BaGe (Cmcm): calculated and measured properties

Volume
- expt.: 32.45 Å³/atom (diffraction)
- calculated, r2SCAN+rVV10: 32.42 Å³/atom
- calculated, AM05: 32.26 Å³/atom
- calculated, DFT-LDA: 30.41 Å³/atom
- calculated, GGA-PBEsol: 31.73 Å³/atom
- calculated, PET-OMAD-S (machine-learned potential): 31.89 Å³/atom
- calculated, GGA-PBE: 33.8 Å³/atom
- calculated, PET-OMat-S (machine-learned potential): 34.12 Å³/atom
- calculated, PBE+D3: 32.55 Å³/atom
- calculated, PET-MAD-S 1.6 (machine-learned potential): 33.09 Å³/atom
- calculated, revPBE: 35.05 Å³/atom
- calculated, r2SCAN meta-GGA: 33.11 Å³/atom